crystal & symmetry & system & experiment & functional & cell volume per atom [Å³/atom] \\
\hline
NiPtPd8Bi2 & C2/m & - & - & MACE-MPA-0 (machine-learned potential) & 16.5 \\
vacancy-ordered double perovskite Cl$_{6}$Rb$_{2}$Sn & Fm-3m & +2% uniaxial strain along [001] & unstrained Cl6Rb2Sn (Fm-3m): volume = 28.94 Å³/atom (diffraction) & DFT (PBEsol) & 28.9 \\
LuS$_{4}$Ta & C2/c & - & - & DFT (PBEsol) & 20.2 \\
Y6SbO12 & R-3 & - & - & SevenNet-l3i5 (machine-learned potential) & 14.0 \\
ordered In$_{0.5}$Ga$_{0.5}$S$_{0.25}$Se$_{0.75}$ & Cm & - & - & r2SCAN+D3(BJ)-ATM+SOC & 26.3 \\
Se$_{2}$Te & C2 & -2.25% biaxial strain in the (010) plane & - & rev-vdW-DF2 & 27.3 \\
ordered Cd$_{0.5}$Mg$_{0.5}$S$_{0.25}$Te$_{0.75}$ & P3m1 & - & - & DFT (PBEsol) & 31.0 \\
AuLu$_{2}$O$_{2}$ & I4/mmm & - & - & OFR2 & 16.2 \\
Ca$_{2}$GaNRu & P4/mmm & - & - & r2SCAN+SOC & 18.7 \\
Hf2InC MAX phase & P63/mmc & - & - & r2SCAN+SOC & 17.5 \\
RbZnP & P4/nmm & - & - & DFT (r2SCAN) & 24.3 \\
Cu$_{2}$GaSe$_{4}$Tl & I-42m & - & - & HSEsol & 22.9 \\
Rh$_{2}$Ta$_{5}$ & I4/mmm & - & - & DFT (r2SCAN) & 16.9 \\
CMgSbSc$_{2}$ & P4/mmm & - & - & BEEF-vdW & 18.2 \\
AuPt$_{2}$Ti$_{3}$ & P4/mmm & - & - & PET-OMat-S (machine-learned potential) & 16.4 \\
ordered Mg$_{0.5}$Zn$_{0.5}$O & P-4m2 & at 3 GPa & - & rigid-ion Morse (force field) & 11.6 \\